DFT results

Ti2Au3Ag [P4mm], on the lattice of Sc2Au3Ag by DFT (LDA) -> net magnetization 0.07 Bohr magnetons per atom
Cs3RbPd2Te4 [C2] by vdW-DF-C09 -> calculated band gap 0.63 eV
Ag2InGaTeSe3 [P1] by MACE-MPA-0 (machine-learned potential) -> transverse elastic wave velocity in the polycrystal 1.559 km s⁻¹, Debye temperature from elastic constants 170.2 K
MgZnS2 [P-4m2] by DFT (PBEsol) -> average volume per atom 20.8 A^3/atom
MgZn4Se3Te2 [R3m], -2% biaxial strain in the (0001) plane by r2SCAN+rVV10 -> average volume per atom 24.8 A^3/atom
Ba4MgS5 [R-3m, rhombohedral] by DFT (r2SCAN) -> formation energy -2.20 eV atom⁻¹
Hf2Au3 [P4/nmm, tetragonal] by DFT (PBEsol) -> compression modulus 169 GPa
CdPb3S3Se [Pmmm, orthorhombic] by hybrid DFT (HSE06) -> calculated band gap 0.55 eV
Ti2Sn [I4/mmm, tetragonal] by DFT (PBEsol) (remark: without LO-TO splitting) -> ω_max(Γ) 264 1/cm
La2PtAgZn4 [Amm2, orthorhombic] by hybrid DFT (HSE06) -> average volume per atom 20.7 A^3/atom
ordered FrTlI1.5Br0.5 [Pm, monoclinic], under uniaxial strain of +1% in the [001] direction by hybrid DFT (HSE06) -> average volume per atom 51.4 A^3/atom
hexagonal Sb2Te [P-3m1, trigonal], under uniaxial strain of +1.6% in the [1-100] direction by HSE06+D3(BJ) -> density of states N(E) averaged over approximately E_F ± 0.2 eV 0.071 states/eV per atom, ΔE vs. the undeformed cell 1.353 meV/atom, applied uniaxial stress (σ > 0 for tension) 0.957 GPa
SrAl2O4 [Fd-3m] by r2SCAN+rVV10 -> formation energy -3.06 eV atom⁻¹; vs observed: SrAl2O4 (P21): formation enthalpy -2325 kJ/mol (298 K, Barin's thermochemical tables)
CdPbSSe [P3m1, trigonal] by PBEsol+D3(BJ) -> formation energy -0.41 eV atom⁻¹
Ta2PtAl3 [P63/mmc, hexagonal], with the lattice vectors of Ta2NiAl3 by r2SCAN+rVV10 -> density of states N(E) averaged over approximately E_F ± 0.4 eV 0.326 states/eV per atom
Cd3In3P3SeS2 [Cm, monoclinic] by DFT (PBEsol) -> longitudinal sound speed in the polycrystalline material 4.370 km s⁻¹, transverse elastic wave velocity in the polycrystal 2.222 km s⁻¹, Debye temperature from elastic constants 251.5 K